DFT results

| Formula | Symmetry | System | Method | Remark | Magnetic moment per atom [Bohr magnetons per atom] | experimental value |
|---|---|---|---|---|---|---|
| Ti2CuAl3 | R-3m | +0.75% biaxial strain in the (11-20) plane | HSE06 | - | 0.32 | - |
| Co4HfGa3 | Im-3m | - | HSE12 | - | 0.66 | - |
| V5Fe2Ru | Cmmm | - | r²SCAN | doubtful | 0.21 | - |
| γ′-TiCo3 | - | (001) biaxial strain, ε∥ = +1.5%, ε⊥ = 0 | PBEsol | - | 0.66 | - |
| MgFe2O3 | C2/m | at 4.5 GPa | PBEsol | not the ground state | 0.00 | - |
| TiCoAgCu | F-43m | - | LDA | - | 0.00 | - |
| Fe3GaAl2 | P4/mmm | -3.6% biaxial strain in the (001) plane, other dimensions held | r²SCAN | doubtful: it relaxed to a cell whose proportions differ from the given one's by over 8% | 0.62 | - |
| TmAgTe2 | P-421m | - | r²SCAN | - | 0.47 | - |
| MnFe2Pd3 | P4/mmm | on the lattice of MnFe2Co3 | LDA | - | 1.52 | - |
| TiRhAl2 | I4/mmm | at 4.5 GPa | TPSS | - | 0.32 | - |
| D019 Ni3In | - | uniaxial strain ε = -1.6% along [1-100] | WC | - | 0.13 | - |
| GdTaO4 | P2/c | +2% biaxial strain in the (001) plane | rev-vdW-DF2+U | - | 1.17 | unstrained GdTaO4 (C2/c): saturation moment per atom 1.147 μB (powder, saturating magnetisation at 2 K and 9 T) |
| Mn2FePb | P4/mmm | - | WC | - | 1.93 | - |
| GdSiO | C2/m | - | r²SCAN | - | 0.00 | - |
| VHg2 | I4/mmm | - | HSE06 | doubtful: the cell isn't fully relaxed | 0.00 | - |
| AgMnInS3 | P1 | (001)-plane biaxial strain: +1% | Hartree-Fock | - | 0.00 | - |
| Ni2Pt | P-3m1 | - | optB86b-vdW | - | 0.54 | - |
| GdGa3O6 | C2/m | - | mBEEF | - | 0.70 | - |
| Rb3Cr3SeS5 | Cm | - | LDA | - | 0.75 | - |
| SrCr2Sb2 | P-3m1 | - | MS-B86bl | - | 1.60 | - |
| MnCu | P4/mmm | cell parameters taken from MnPd | WC | - | 0.00 | - |
| infinite-layer LaNiO2 | - | (100)-plane biaxial strain: -3% | LDA (VWN) | - | 0.00 | - |
| ZnGdPtGe2 | I-4m2 | on the lattice of MgGdPtGe2 | r²SCAN | - | 1.41 | - |
| MnGa | P213 | - | LDA | - | 1.27 | - |